Within hybrid DFT (HSE06), trigonal CuRh5 (P-3m1) is found to have an atomic volume of 13 Å3/atom.

Within DFT (PBEsol), monoclinic ordered Zr0.5Ti0.5O2 (P2/c) is found to have a computed Eg (direct) of 3.318 eV. Measurements on Zr0.5Ti0.5O2 (alloy, Pbcn) find a band gap of 3.65 eV (diffuse reflectance at room temperature).

Within PBEsol+DMFT, Ir4Co4Si3Ge (Pm) is found to have a computed energy gap of 0.0 eV.

monoclinic C6N6O3 (P2_1) (external pressure of 2 GPa) was studied in rVV10 (remark: doubtful), where its harmonic average of the effective mass of holes over crystal directions equals 3.940 m_0.

Within DFT (r2SCAN), hexagonal LuMg6Ca (P-6m2) is found to have a lowest optical-branch frequency at the BZ center (negative for an imaginary mode) of 61.79 cm^-1.

Within r²SCAN+D3(BJ), C8H6I2N2 (Pca21) is found to have a harmonic average of the effective mass of holes over crystal directions of 2.406 m_0.

Within MACE-MPA-0 (machine-learned potential), InGa3P2As2 (Cm) is found to have a formation energy of -0.3 eV atom⁻¹.

tetragonal Mn2GdSi2 (I4/mmm) (under biaxial strain of +1.6% in the (001) plane) was studied in optPBE-vdW, where its density of states within about 0.2 eV of the Fermi energy equals 0.600 states/eV per atom, its degree of spin polarisation around EF equals -23.99 %, its maximum atom-resolved spin moment equals 6.745 μB, its strain energy Es equals 5.145 meV/atom and its average in-plane normal stress (+ tensile, − compressive) equals 3.317 GPa.